Calculated properties

compound, symmetry, case, method, remark, result, measured
tetragonal Co3Ni4Cu, #99, -2% uniaxial strain parallel to [100], PBE, -, DOS within ~0.2 eV of EF 1.211 states/eV per atom; spin polarization around the Fermi energy -72.44 %; largest local spin magnetic moment μ_spin 1.731 μB; strain energy 3.643 meV atom⁻¹; σ_uniaxial (tensile > 0) -5.580 GPa, -
VNbC2, P-6m2, at 10 GPa, LDA, doubtful, volume per atom 9.7 Å³ per atom, -
DyLaRu6C4, P6/mmm, -, r2SCAN, "doubtful: the run may have ended in a false, metastable or unconverged electronic or spin state", DOS within ~0.4 eV of EF 0.569 states/eV per atom; spin polarization around the Fermi energy -40.38 %; largest local spin magnetic moment μ_spin 4.700 μB, -
rhombohedral ordered AlP0.5As0.5, #160, -0.5% uniaxial strain parallel to [1-100], r2SCAN+D3(BJ), -, volume per atom 21.3 Å³ per atom, -
rhombohedral Ga5AlN6, #146, -2.4% (0001) biaxial strain, r2SCAN, -, me* 0.22 m₀, -
monoclinic ZrNb7, #10, -, optB88-vdW, -, DOS within ~0.2 eV of EF 1.567 states/eV per atom, -
orthorhombic TiTaSi4, #38, -, PBEsol, -, ΔHf -0.52 eV atom⁻¹, -
CdZnGe2O6, R3, -, r2SCAN, -, volume per atom 10.7 Å³ per atom, -
hexagonal ZnGeN2, #187, under an applied pressure of 3 GPa, PBE+D3(BJ), -, volume per atom 12.4 Å³ per atom, ZnGeN2 (Pna21) at ambient pressure: volume = 11.40 Å³/atom (diffraction)
orthorhombic CoRhAl, #47, -, r2SCAN, -, DOS within ~0.2 eV of EF 0.587 states/eV per atom; average vF 4.952 10⁵ m/s; spin polarization around the Fermi energy -50.23 %; largest local spin magnetic moment μ_spin 2.200 μB, -
orthorhombic ordered Sn0.1Si0.4Ge0.5, #44, -, PET-OMAD-S (machine-learned potential), -, lowest optical phonon frequency at Γ (imaginary shown as negative) 50.41 1/cm, -
alpha-GaN, -, "(0001) plane strained biaxially by +1.5%, remaining dimensions unchanged", PBEsol, -, lowest optical phonon frequency at Γ (imaginary shown as negative) 139.7 1/cm; ⟨ε∞⟩ 6.010; static refractive index n(0) averaged over directions 2.452, "unstrained GaN (P63mc): refractive index = 2.33; unstrained GaN (hexagonal, P63mc): electronic permittivity = 5.35 (298 K)"
trigonal TiO2, #154, keeping the SnO2 lattice, PBEsol, without LO-TO splitting, highest Γ-point phonon frequency 935 1/cm, "unstrained TiO2 (rutile, P42/mnm): highest zone-centre phonon = 826 cm⁻¹ (Raman-active B2g mode)"
beta-Sn, -, -, PBE, -, DOS within ~0.2 eV of EF 0.495 states/eV per atom; average vF 12.45 10⁵ m/s, -
tetragonal RbLaAu4O8, #82, -3.6% (001) biaxial strain, PBEsol, -, a 6.057 angstrom; lattice constant c 10.45 angstrom; theoretical density 9.874 g/cm³; mean nearest-neighbour distance 2.078 angstrom; min. Au–1NN distance 1.991 angstrom; maximum first-shell Au–neighbour separation r_max 2.008 angstrom, -
TaTe2, P63/mmc, -, vdW-DF-C09, -, DOS within ~0.2 eV of EF 0.938 states/eV per atom, -
RuIr5, C2/m, -1.2% uniaxial strain along [001], LDA, -, calculated energy gap 0.00 eV, -
HfO2, -, sheet, PBEsol, -, electron affinity 3.03 eV, -
rhombohedral AlAs, #166, -, SCAN, -, DOS within ~0.2 eV of EF 0.360 states/eV per atom; average vF 7.487 10⁵ m/s, -
monoclinic ordered Mg0.75Hg0.25Se, #6, -, PBEsol, -, theoretical density 4.562 g/cm³; mean nearest-neighbour distance 2.579 angstrom; a 6.880 angstrom; length of lattice vector b 4.261 angstrom; lattice constant c 7.320 angstrom; β (conventional cell) 90.00 °, -
orthorhombic ordered Sn0.25Si0.75, #51, -, PET-OMAD-S (machine-learned potential), -, volume per atom 23.1 Å³ per atom, -
rhombohedral LaSbRu2O6, #146, -, revTPSS, -, calculated energy gap 0.00 eV, -
trigonal LaBiAl2O6, #164, -, HSE06@PBE, -, calculated energy gap 3.25 eV, -
Heusler LiPd2Ge, -, -, SevenNet-l3i5 (machine-learned potential), -, ΔHf -0.62 eV atom⁻¹, -